Benchmark for CaGe(PO4)2 (C2/c)

Volume: measured: 11.48 Å³/atom (293 K, diffraction) | calculated: r2SCAN 11.54 Å³/atom; r²SCAN+rVV10 11.36 Å³/atom; PBEsol 11.56 Å³/atom; r²SCAN-L 11.55 Å³/atom; MACE-MPA-0+D3(BJ) (machine-learned potential) 11.71 Å³/atom; PBE0 11.67 Å³/atom